DD-RSH-CAM, with the vacuum from r2SCAN+rVV10 gives the ordered ZnTe$_{0.75}$Se$_{0.25}$(110) surface (space group P-43m) an ionization energy (IE) calculated with the DD-RSH-CAM hybrid functional of 5.96 eV and a depth of the DD-RSH-CAM conduction band minimum below the vacuum level of 3.44 eV.
DD-RSH-CAM, with the vacuum from r2SCAN+rVV10 predicts that the Rb$_{3}$Ag$_{3}$As$_{2}$(0001) surface (space group R-3m) has an ionization energy (IE) calculated with the DD-RSH-CAM hybrid functional of 2.93 eV and a depth of the DD-RSH-CAM conduction band minimum below the vacuum level of 0.68 eV.
DD-RSH-CAM, with the vacuum from r2SCAN+rVV10 gives the orthorhombic germanium monosulfide(100) surface an ionization energy (IE) calculated with the DD-RSH-CAM hybrid functional of 5.04 eV and a depth of the DD-RSH-CAM conduction band minimum below the vacuum level of 3.50 eV. Measurements on GeS (Pnma) find an electron affinity of 4.11 eV (photoemission ionisation energy minus band gap). Measurements on GeS (orthorhombic (GeS-type, Pnma)) find an ionisation energy of 5.7 eV (photoemission).
DD-RSH-CAM, with the vacuum from r2SCAN+rVV10 gives the Li$_{4}$TiS$_{4}$(001) surface (space group I222) (against: water) an ionization energy (IE) calculated with the DD-RSH-CAM hybrid functional of 8.51 eV and a depth of the DD-RSH-CAM conduction band minimum below the vacuum level of 5.37 eV.